Simulation summary

With r²SCAN, we obtain for W₈AlB₃ (space group P422, no. 89) (remark: doubtful: the cell and its end members may not have kept one structure) a mixing enthalpy with respect to I4/mcm W₂B and I4/mcm W₂Al of 44.13 meV/atom.
Calculations on Al4P2AsSb (space group I-42m) with r2SCAN+rVV10 yield an electron band mass of 0.28 m_e.
Calculations on fluorite CdF₂ (space group Fm3̄m, no. 225) ([111] axis strained uniaxially by -0.75%) with DD-r2SCANH yield a computed direct gap Eg,dir of 7.988 eV. In the lab, unstrained CdF2 (Fm-3m) shows a smallest direct gap of 8.7 eV.
With PET-OMat-S (machine-learned potential), we obtain for ZnCoB (space group P4/nmm, no. 129) a shear modulus (VRH average) of 70.12 GPa, an isotropic Young's modulus in the Voigt–Reuss–Hill (VRH) scheme of 183.5 GPa, a C11 of 256.7 GPa, a C12 of 88.02 GPa, a C13 of 120.6 GPa and a C33 of 273.2 GPa.